DFT results

We ran r2SCAN meta-GGA on monoclinic gallium sesquiselenide and found that its formation energy is -0.70 eV atom⁻¹. In the lab, Ga2Se3 (phase not stated) shows a formation enthalpy of -406 kJ/mol.
When an ordered In0.2Ga0.8As0.8Sb0.2(010) slab (Cm) (4.1 Å thick layer) is calculated with r2SCAN meta-GGA, the ionisation energy is 5.34 eV.
We ran r2SCAN+SOC on the (100) surface of Zr2Rh2Ag (P4/mbm) (7.5 Å film) (remark: doubtful) and found that its density of states N(E) averaged over approximately E_F ± 0.2 eV is 0.845 states/eV per atom.
When the neutral point defect V_Ga in GaCa5Ge2 (I4/mcm) (32-site supercell) is calculated with vdW-DF-cx, the density of states N(E) averaged over approximately E_F ± 0.4 eV is 0.574 states/eV per atom.
When the (100) surface of Y2ScIn2 (P4/mbm) (15.6 Å film) is calculated with r2SCAN meta-GGA, the E_surf is 1.41 J m⁻².
When the (110) surface of Sc4AsSe4 (I4/m) (6.0 Å film) is calculated with DFT-LDA, the density of states N(E) averaged over approximately E_F ± 0.2 eV is 0.679 states/eV per atom.
When Au substituting for Zn in ZrZnInAl (Pmmm) (1 in 8) is calculated with DFT-LDA (remark: doubtful: it includes the strain energy of another functional's geometry), the substitution energy is -0.45 eV.
We ran r2SCAN meta-GGA on a Sn2Au9Ca3(010) slab (C2/m) (10.4 Å thick layer) (remark: doubtful) and found that its density of states N(E) averaged over approximately E_F ± 0.2 eV is 0.351 states/eV per atom.
When GaIn2Zn9Ca3 (Fmm2) is calculated with SevenNet-0 (machine-learned potential), the compression modulus is 50 GPa.
When the neutral point defect V_Mg (site 5 of 5) in Mg15Si (P-6m2) (in the silicon-rich limit, using a cell of 48 atoms) is calculated with DFT (PBEsol), the defect formation enthalpy ΔH_f is 0.76 eV.
We ran HISS+SOC on the (11-20) surface of Hf2S (P-3m1) (10.3 Å film) (remark: doubtful: it includes the strain energy of another functional's geometry) and found that its E_surf is 1.99 J m⁻².
When a neutral F vacancy (next to 1 Al) in H2PbAlO2F3 (P-1) (36-atom cell, from the pure elements) is calculated with HSE06 hybrid DFT, the defect formation enthalpy ΔH_f is 5.98 eV.
When an AuPd3Fe2(110) slab (P4/mmm) (7.7 Å thick layer) is calculated with DFT-LDA (remark: doubtful), the spin polarization near E_F is -64.64 %.
When a ZnCaBa(110) slab (C2/m) (8.5 Å thick layer) is calculated with SCAN+rVV10 (remark: doubtful: it includes the strain energy of another functional's geometry), the E_surf is 0.51 J m⁻².
We ran DFT-LDA on ZrSe3 (P21/m) and found that its calculated largest E_g near the Fermi energy is 0.281 eV and its calculated energy gap between occupied and unoccupied states is 0.281 eV. When it is measured, the optical gap is 1.25 eV (ZrSe3 type).
We ran HSE06 hybrid DFT on Bi2Mg2Ba (Fmmm) and found that its atomic volume is 32.3 Å³/atom. In experiments on Bi2Mg2Ba (P-3m1), the volume is 33.63 Å³/atom (diffraction).
We ran HSE06 hybrid DFT on a FeCoScGe2(100) slab (I-4m2) (3.9 Å thick layer) (remark: doubtful) and found that its electron work function is 4.28 eV.
When the point defect Mn_Ru (6-fold site) in Ru7Sc4Ge6 (Im-3m) (substitution level 1/14) is calculated with r2SCAN meta-GGA (remark: doubtful), the net μ_spin per cell is 1.336 Bohr magnetons.
We ran HSE06 hybrid DFT on ordered Sn0.5Ge0.5 (P63/mmc) (remark: doubtful: it includes the strain energy of another functional's geometry) and found that its formation energy is 0.04 eV atom⁻¹.
When the (110) surface of BaGeAs2 (I-42d) (7.9 Å film) is calculated with HSE06 hybrid DFT, the average nearest-neighbour interatomic distance is 2.574 Å, the z_max − z_min of the slab's atomic positions is 6.734 Å and the smallest interatomic separation is 2.278 Å.
We ran r2SCAN meta-GGA on the neutral point defect S_Se in Pb7S5Se2 (I4/mmm) (28-site supercell) and found that its average outward displacement of the defect's nearest neighbors is -0.030 Å and its largest atomic shift in the host crystal is 0.109 Å.
When a MoTa(110) slab (P4mm) (9.0 Å thick layer) is calculated with EAM (force field), the E_surf is 2.11 J m⁻².
We ran r2SCAN meta-GGA on Li substituting for Zr in ZrS (P4/nmm) (25% Li) and found that its density of states N(E) averaged over approximately E_F ± 0.4 eV is 0.450 states/eV per atom.
We ran DFT-LDA on V3S4 (P63/m) and found that its density of states N(E) averaged over approximately E_F ± 0.4 eV is 0.607 states/eV per atom.
When MgBa8 (I4/mmm) is calculated with DFT (PBEsol), the density of states N(E) averaged over approximately E_F ± 0.4 eV is 1.418 states/eV per atom.
We ran r2SCAN meta-GGA on the (11-20) surface of Nb4V2Mo3 (P-3m1) (4.5 Å film) and found that its E_surf is 2.62 J m⁻².
When a ZnSc4(101) slab (I4/mmm) (6.4 Å thick layer) is calculated with HSE06 hybrid DFT (remark: doubtful: it includes the strain energy of another functional's geometry), the E_surf is 1.36 J m⁻².
We ran r2SCAN+rVV10 on the neutral point defect C_i in tricopper silicide (C2/m) (in the copper-rich limit, using a cell of 32 atoms) (remark: doubtful: it includes the strain energy of another functional's geometry) and found that its defect formation enthalpy ΔH_f is 2.77 eV.
We ran DFT (PBEsol) on the neutral point defect V_As (site 2 of 3) in AlGa3NAs3 (Pmm2) (32-site supercell) and found that its calculated energy gap between occupied and unoccupied states is 0.000 eV.
We ran PET-OMat-S (machine-learned potential) on an AlVO3(100) slab (P21/m) (14.7 Å thick layer) (remark: not the ground state) and found that its E_surf is 1.44 J m⁻².
We ran r2SCAN meta-GGA on a CrTl2AgCl6(010) slab (C2/m) (6.9 Å thick layer) and found that its maximum spin magnetic moment on a single atom is 2.923 Bohr magnetons.
We ran r2SCAN meta-GGA on the neutral point defect V_Mn in Al2Mn (Fddd) (24-site supercell) and found that its average outward displacement of the defect's nearest neighbors is -0.040 Å and its largest atomic shift in the host crystal is 0.103 Å.